1. C10H6O6 (space group C2/c): HSE06+D3(BJ) mean atomic volume 10.2 A^3/atom [lab value: volume 10.47 Å³/atom (296 K, diffraction)]